First-principles data

- rhombohedral LaAlO3: DFT-PBEsol volume 10.8 Å³ per atom [experiment: volume = 11.05 Å³/atom (diffraction)]
- TiNbCAs (P4/mmm): DFT-PBEsol volume 13.9 Å³ per atom
- TiNbN (P3m1): DFT-PBE volume 13.1 Å³ per atom
- Mg3Cd (P63/mmc): DFT-r2SCAN volume 21.3 Å³ per atom